| Formula | Symmetry | Case | Method | Volume [Å³ per atom] | measured |
|---|---|---|---|---|---|
| triclinic CaBi4O8 | P-1, #2 | - | r²SCAN | 16.8 | - |
| hexagonal SrCoOS | P6_3mc, #186 | - | r2SCAN+rVV10 | 18.2 | - |
| orthorhombic NaInSn2 | P2_12_12_1, #19 | - | r2SCANh | 29.7 | - |
| monoclinic Na2Ni3O5 | C2/m, #12 | - | r2SCAN+U | 9.6 | - |
| monoclinic ordered BeGeSb0.5P1.5 | C2, #5 | - | r²SCAN | 19.2 | - |
| Ag8Al7IrO16 | P-3m1 | - | r²SCAN | 11.3 | - |
| rhombohedral YHO (yttrium hydride oxide) | R-3m, #166 | - | vdW-DF3-opt2 | 12.6 | - |
| TaNb2B4 | Immm | - | PBEsol | 10.3 | - |
| orthorhombic Fe14CoGe | Cmmm, #65 | - | r²SCAN | 11.8 | - |
| monoclinic Fe2Ge3O8 | C2/m, #12 | - | HSE06 | 10.6 | - |
| monoclinic LiHf15Ge16 | Cm, #8 | no spin | r²SCAN | 18.1 | - |
| orthorhombic Mn5Ir | Cmmm, #65 | - | r²SCAN | 14.1 | - |
| orthorhombic InMoO4 | Cmmm, #65 | - | r2SCAN+U | 12.1 | - |
| tetragonal ordered Mg0.5Cd0.25Zn0.25Se | I-42m, #121 | - | HSE06 | 26.1 | - |
| monoclinic B2S3 (boron sulfide) | P2_1/c, #14 | - | r2SCAN+rVV10 | 19.7 | volume 20.04 Å³/atom (diffraction) |
| TiTaN | P4/nmm | - | r²SCAN | 12.6 | - |
| antiperovskite Fe3PtN | - | - | r²SCAN | 11.4 | - |
| orthorhombic YPt2Ge | Pnma, #62 | - | r2SCAN+rVV10 | 18.0 | - |
| cubic Mn5Co24 | I-43m, #217 | - | r²SCAN | 11.4 | - |
| 4H-silicon carbide | - | - | r²SCAN | 10.3 | SiC (R3m): volume 10.34 Å³/atom (diffraction) |
| La3ZnSi3 | Cmcm | - | r²SCAN | 24.2 | - |
| orthorhombic Ni2Ir | Cmcm, #63 | - | r2SCAN+rVV10 | 11.8 | - |
| trigonal MgCd2O3 | P-3m1, #164 | - | HSE06 | 11.8 | - |
| Li3Al2VO6 | C2/m | - | r²SCAN | 8.4 | - |